Simulation summary

* tungsten disulphide (WS2), 2D sheet, bilayer, 180° twist, S on top of W: DFT (r2SCAN) ionization potential 5.4 eV
* NaAgO (space group P4/nmm), 1 + 1 superlattice: DFT-PBE calculated band-gap energy 0.0 eV
* Hf2ZrSnH8 (space group R-3m), 2/2 superlattice: PET-MAD-S 1.6 (machine-learned potential) atomic volume 10 Å3/atom
* ZrWN2 (space group P-3m1), 1/1 superlattice: SevenNet-l3i5 (machine-learned potential) modulus of rigidity (Hill average) 108.3 GPa, Young's modulus (Voigt–Reuss–Hill average) 292.4 GPa, highest Γ-point phonon frequency of the simulation cell 529.1 cm^-1
* ordered VTa0.5Nb0.5O4 (space group P-4m2), 1/1 superlattice: DFT (r2SCAN) (remark: doubtful: it includes the strain energy of another functional's geometry) ΔEf -2.9 eV atom⁻¹
* BeSiCS, 2D sheet: HSE06@PBE calculated band-gap energy 1.3 eV
* Ta2AsP (space group Imm2): SevenNet-0 (machine-learned potential) atomic volume 17 Å3/atom
* ordered Pb2CSi0.5Ge0.5 (space group Pm), 2/2 superlattice: WC electronic DOS in a window of about ±0.4 eV centered on the Fermi energy 0.247 states/eV per atom
* CsCl-type cesium iodide: AM05 atomic volume 49 Å3/atom; vs experimental value: volume 47.62 Å³/atom (diffraction)
* Hf2Zr2NbVN6 (space group P3m1), 2/2 superlattice: DFT-PBE density ρ 9.445 g/cm^3, mean distance to the closest neighbouring atom 2.217 angstrom, lattice parameter a 3.186 angstrom, unit cell dimension c 30.70 angstrom, average bond length from V to its 6 closest atoms 2.164 angstrom, average bond length from Nb to its 6 closest atoms 2.243 angstrom
* HgZnS2 (space group P3m1): revTPSS me* 0.09 m₀
* ordered GaSe0.5S0.5, 2D sheet, two monolayers in the same orientation, selenium above gallium: DFT (r2SCAN) (remark: doubtful) ionization potential 6.2 eV
* CdPbHg2Se4 (space group P3m1), 1/1 superlattice: hybrid DFT (HSE06) calculated band-gap energy 0.8 eV
* ordered GeS0.5Te0.5 (space group Cm): PET-MAD-S 1.6 (machine-learned potential) (remark: doubtful: it relaxed to a cell whose proportions differ from the given one's by over 8%) ΔEf -0.1 eV atom⁻¹
* NaAgSe (space group P4/nmm), 1/1 superlattice: DFT-PBEsol ΔEf -0.5 eV atom⁻¹
* BiSbTe3, 2D sheet: HSEsol calculated band-gap energy 1.2 eV
* FeTeS (space group Pmn21): DFT-PBEsol atomic volume 17 Å3/atom
* MnFeCoNi (space group Pmmm), 2 + 2 superlattice: DFT-PBEsol calculated band-gap energy 0.0 eV
* vanadium ditelluride (VTe2), 2D sheet, bilayer, parallel stacking, Te above subsurface Te: LDA (VWN) electronic DOS in a window of about ±0.2 eV centered on the Fermi energy 0.837 states/eV per atom, largest on-site spin moment 0.000 Bohr magnetons
* TiClF (space group P63/mmc): DFT (LDA) lattice parameter a 4.037 angstrom, unit cell dimension c 7.761 angstrom, density ρ 3.102 g/cm^3, mean distance to the closest neighbouring atom 2.070 angstrom, average bond length from Ti to its 2 closest atoms 1.940 angstrom
* ordered ZnAl0.5In0.5PS (space group R3m), 2/2 superlattice: BLYP hole conductivity effective mass (directional harmonic mean) 0.293 m₀
* CrSiMo2N4 (space group P-6m2), 1 + 1 superlattice: DFT-PBE electronic DOS in a window of about ±0.4 eV centered on the Fermi energy 0.489 states/eV per atom
* TaTiNb2C2 (space group P3m1), 1 + 1 superlattice: SCAN electronic DOS in a window of about ±0.4 eV centered on the Fermi energy 0.527 states/eV per atom
* ordered Hg0.5Zn0.5Se0.5S0.5 (space group R3m), 4/4 superlattice: MACE-MPA-0 (machine-learned potential) ΔEf -0.4 eV atom⁻¹